MoSTe (P63mc) was studied in optB88-vdW, where its calculated band gap equals 0.33 eV. Within PET-OMat-S (machine-learned potential), NaTiSSe (Pmm2) (+1% biaxial strain in the (001) plane) is found to have a strain energy Es of 0.631 meV atom⁻¹ and an average of the two in-plane principal stresses (tension taken as positive) of 0.375 GPa. scheelite calcium tungstate was studied in PET-OMAD-S+D3(BJ) (machine-learned potential), where its volume equals 12.4 Å³ per atom. In experiments on CaWO4 (I41/a), the volume is 13.04 Å³/atom (298 K, diffraction). Within PET-OMat-S (machine-learned potential), ideal beta-cristobalite germanium dioxide (Fd-3m, cubic) ((110) plane strained biaxially by +2%) is found to have a volume of 21.7 Å³ per atom. Experimentally, unstrained GeO2 (P42/mnm) has a volume of 9.21 Å³/atom (diffraction). CaHF (calcium hydride fluoride) (F-43m, cubic) was studied in HSE06@PBE, where its calculated band gap equals 6.21 eV. alpha-lithium oxide (at 4.5 GPa) was studied in GGA-PBEsol, where its calculated band gap equals 5.22 eV. Measurements on Li2O (Fm-3m) at ambient pressure find an optical gap of 6.6 eV (optical absorption). VOF3 (P21/c) was studied in PBE+D3(BJ), where its harmonic mean of the directional hole effective masses equals 6.512 m_0. CuAl (P4/mmm, tetragonal) ((110)-plane biaxial strain: +2%, cell clamped out of plane) was studied in r²SCAN, where its density of electronic states g(E) within roughly 0.2 eV on either side of the Fermi level equals 0.298 states/eV per atom, its average Fermi velocity equals 9.604 10⁵ m/s, its strain energy Es equals 9.999 meV atom⁻¹ and its average of the two in-plane principal stresses (tension taken as positive) equals 5.807 GPa. Within PW91, ordered In0.5Al0.5N (Pna2_1, orthorhombic) (remark: doubtful: it includes the strain energy of another functional's geometry) is found to have an energy relative to the P-6m2 phase of -383.0 meV atom⁻¹. Within GW (G₀W₀@PBEsol), Ga2PAs (Cm) (-0.8% uniaxial strain along [001]) is found to have a calculated min. direct gap of 1.592 eV. When GaP0.5As0.5 (alloy, F-43m) is measured, the smallest direct gap is 2.04 eV (polycrystal, 1e+17 carriers per cm³, 300 K, electroreflectance). NbTiO4 (I-4m2, tetragonal) (uniaxial [001] strain of +4.5%) was studied in MACE-MPA-0 (machine-learned potential), where its strain energy Es equals 8.051 meV atom⁻¹ and its uniaxial normal stress (compression negative) equals 4.310 GPa. Nb2ScLaO8 (I-4, tetragonal) (uniaxial [001] strain of +1.5%) was studied in mBJ, where its me* equals 4.91 m_0.